CSi3 (P3m1) (-1% biaxial strain in the (0001) plane) was studied in DFT-r2SCAN, where its calculated bandgap energy equals 0.00 eV. orthorhombic tin monosulfide (Pnma) (+2.4% (100) biaxial strain) was studied in GW (G0W0 from PBE), where its calculated bandgap energy equals 1.46 eV. Experimentally, unstrained SnS (orthorhombic, Pnma) has a band gap of 1.1 eV (approximate). Within HSE06+D4, delafossite silver indium oxide (R-3m) (-2.4% (10-10) biaxial strain) is found to have a calculated bandgap energy of 1.73 eV. Measurements on unstrained AgInO2 (α, delafossite, R-3m) find a band gap of 1.9 eV. Within r2SCAN+D3(BJ), AuSbS2 (P4mm) (+2.4% strain along [110], no Poisson relaxation) is found to have a calculated bandgap energy of 0.00 eV. GeSi7 (P-43m) was studied in DFT-HSE06, where its calculated bandgap energy equals 1.13 eV. Within DFT (LDA), Ta2SiGe (Pmmm) is found to have a calculated bandgap energy of 0.00 eV. ZrNbN2 (P4/mmm) (-1.2% biaxial strain in the (110) plane) was studied in DFT-PBE, where its calculated bandgap energy equals 0.00 eV. α-PbO2-type titanium dioxide (P = 6 GPa) was studied in DFT-PBE, where its calculated bandgap energy equals 2.69 eV. In the lab, TiO2 (Pbcn) shows a band gap of 3.18 eV (powder, nanostructure, valence-loss EELS and UV-VIS diffuse reflectance). Within LAK, FeCO3 (iron carbonate) (R-3c) (P = 5 GPa) is found to have a calculated bandgap energy of 0.00 eV. Sn3SiC4 (P-43m) was studied in PW91, where its calculated bandgap energy equals 1.70 eV. Na5Cl4Br (R-3m) (+1.2% (11-20) biaxial strain) was studied in DFT-PBEsol, where its calculated bandgap energy equals 4.03 eV. Within WC, NaNbO3 (R3c) (+0.8% biaxial strain in the (0001) plane) is found to have a calculated bandgap energy of 2.31 eV. Experiment gives unstrained NaNbO3 (Pbcm) a band gap of 3.4 eV (approximate typical value). Within r2SCAN+rVV10, TiGeSi (P2) is found to have a calculated bandgap energy of 0.00 eV. the manganese cobalt nickel germanide MnCoNiGe (F-43m) was studied in DFT-PBEsol, where its calculated bandgap energy equals 0.00 eV. Within PBE+D3(BJ), MoAsI (Pnma) is found to have a calculated bandgap energy of 0.00 eV. Within optB88-vdW, a two-dimensional structure of NbSe2 (niobium diselenide) (uniaxial strain ε_yy = +1.5%, y in-plane and ⊥ shortest lattice vector) is found to have a calculated bandgap energy of 0.00 eV. 4H-germanium (+2% (0001) biaxial strain) was studied in B3LYP, where its calculated bandgap energy equals 0.00 eV. ZnIn2Se4 (I-4) was studied in DFT-PBE, where its calculated bandgap energy equals 0.97 eV. Experiment gives it a band gap of 1.74 eV (thiogallate, 300 K, indirect, optical). BaSrHfTiO6 (Pmmm) was studied in PBE+U, where its calculated bandgap energy equals 2.68 eV. Within DFT-HSE06, tetragonal perovskite barium titanate (P = 8 GPa) is found to have a calculated bandgap energy of 3.36 eV. Measurements on BaTiO3 (P4mm) at ambient pressure find a band gap of 3.3 eV. the cobalt platinum nickel silicide CoPtNi2Si4 (Pm) (+2.4% (001) biaxial strain) was studied in DFT (LDA), where its calculated bandgap energy equals 0.00 eV. Within GW (G0W0 from PBE), MoAsF (R3m) is found to have a calculated bandgap energy of 1.55 eV. Within DFT-HSE06, SrCeO3 (strontium cerate) (P3m1) (-1.5% (0001) biaxial strain) is found to have a calculated bandgap energy of 3.57 eV. the gallium aluminum arsenide GaAlAs2 (P-4m2) (-3% (001) biaxial strain) was studied in HSE06@PBE, where its calculated bandgap energy equals 1.78 eV.